DFT results

Formula; Space group; Case; experiment; Method; Remark; Result
Ba₂IrNiO₆; #225; +3% biaxial strain in the (001) plane; -; DFT-PBEsol; -; wavenumber of the lowest-lying optical phonon at the Brillouin zone centre (negative if imaginary) 90.86 1/cm
ordered Ga₀.₅Al₀.₅P₀.₅Sb₀.₅; #25; -; -; DFT-r2SCAN; -; heat of formation -0.4 eV atom⁻¹
Pb₃ZnSn₂S₆; #12; -; -; DFT-PBEsol; -; V/N 24 Å³ per atom
Hf₂Ru₆C; #225; -; -; vdW-DF-cx; -; DOS within ~0.2 eV of EF 0.984 states/eV per atom
γ''-NbNi3; I4/mmm; -; volume 12.14 Å³/atom (diffraction); SG4; -; V/N 12 Å³ per atom
YAg₂Al₃; #191; -; -; MACE-MPA-0 (machine-learned potential); -; heat of formation -0.3 eV atom⁻¹
Na₂Ga₂O₂SSe; #6; -; -; DFT-PBEsol; without LO-TO splitting; ω_max(Γ) 686 1/cm
ordered In₀.₅Al₀.₅P₀.₂₅Sb₀.₇₅; #156; -; -; SCAN; -; theoretical energy band gap 0.0 eV
ordered NbW₀.₅Mo₀.₅; #225; -; -; PBEsol+DMFT; -; theoretical energy band gap 0.0 eV
Ga2AlTe3; C2/m; +1.2% uniaxial strain along [010]; -; HSE06+D3(BJ); -; theoretical energy band gap 1.8 eV
MnCo; #51; -; -; PET-OMat-S (machine-learned potential); -; highest Gamma-point phonon wavenumber of the calculated cell 314.8 1/cm
Ba₄NaCuO₆; #12; -; -; PBEsol+DMFT; -; "maximum dynamically screened moment of a d shell in the paramagnetic state 0.000 μ_B; largest instantaneous d-shell magnetic moment 0.800 μ_B"
ordered In₀.₁₂₅Ga₀.₆₂₅Al₀.₂₅P; #160; -; -; PET-OMAD-S (machine-learned potential); -; bulk modulus B 77 GPa
LaCd₅; #191; -; -; optB88-vdW; -; V/N 25 Å³ per atom
BiGaO₃; #26; -; -; DFT-r2SCAN; -; mh* (harmonic average over directions) 1.080 m₀
ordered RhZn₀.₅Mg₀.₅; #123; -; -; DFT-PBEsol; -; θD from elastic constants 398.1 K